According to r²SCAN+rVV10 shifted to the HSE06 gap, urea (CH4ON2) has a refractive index at long wavelengths of 1.56, an electronic permittivity of 2.43, a refractive index at 589 nm of 1.57, a birefringence at long wavelengths of 0.102, a birefringence at 589 nm of 0.105 and a Abbe number of 54. When CH4ON2 (P-421m) is measured, the refractive index is 1.603 (at 589 nm, along c, mineralogical optical data).

According to r²SCAN, Ca4MgAg5 (P4/mmm) has an interband ε2 (0.5 eV) of 19, an interband ε2 (0.75 eV) of 11, an interband ε2 (1 eV) of 11, an interband ε2 (1.25 eV) of 15, an interband ε2 (1.5 eV) of 15 and an interband ε2 (2 eV) of 8.5.

At the r²SCAN level, CePm2SmN4 (P2/m) shows a net moment without the 4f moments of Pm and Sm of 0.48 μB per formula unit, a magnetisation without the 4f moments of Pm and Sm of 0.043 T and a spin polarisation at Fermi level percent without the 4f moments of Pm and Sm of 71.

According to r²SCAN+rVV10, SrRhSi (P4/nmm) has a resistivity times mean free path along worst axis of 23.1 ×10⁻¹⁶ Ω m².